Simulation summary

vdW-DF predicts that Li₂FeO₂ (P3̄m1) (keeping the Li₂MnO₂ lattice) has a net magnetic moment of 0.80 μB/atom.

PBEsol gives LaIr2 (Fd-3m) (remark: doubtful) a density of states within about 0.2 eV of the Fermi level of 0.530 states/eV per atom.

r2SCAN predicts that Ni4AgZn5 (P4/mmm) (+1.5% uniaxial strain along [110]) has a volume of 12.5 Å³/atom.

PBEsol gives TiO₂ (P3₂21) (keeping the GeO₂ lattice) a mean distance to the nearest neighbour of 1.804 Å and a mean distance from the Ti site to its 4 nearest neighbours of 1.807 Å.

PBEsol gives BaAgAs (P6₃/mmc) ((101̄0) biaxial strain, ε = +3%) a volume of 28.1 Å³/atom. Experiment gives unstrained BaAgAs (P63/mmc) a volume of 27.32 Å³/atom (diffraction).

RPBE gives TaNbC2 (Imm2) (on the lattice of TaNbN2) a density of states within about 0.2 eV of the Fermi level of 0.773 states/eV per atom and a mean Fermi velocity of 3.430 10⁵ m/s.

PBEsol predicts that TiNiSi2 (P4/mmm) (+1% biaxial strain in the (001) plane) has a volume of 12.6 Å³/atom.

r2SCAN+D3(BJ) predicts that AlB₃N₄ (Imm2) (at 4 GPa) has a volume of 9.4 Å³/atom.

PBE gives GeSi3O8 (P-4) (+3% uniaxial strain along [100]) a computed band gap of 5.15 eV.

BLYP gives MnZn₃SeTe₃ (Amm2) a hole mass (harmonic mean over directions) of 0.224 m_e and a largest spin moment on one atom of 4.187 μB.

PBE predicts that HfVMnOs (F-43m) has a density of 13.38 g/cm³, a mean distance to the nearest neighbour of 2.674 Å, a lattice constant a of 6.176 Å and a mean distance from the Hf site to its 8 nearest neighbours of 2.674 Å.

PBE predicts that W2IrAg (Pmm2) has a computed band gap of 0.00 eV.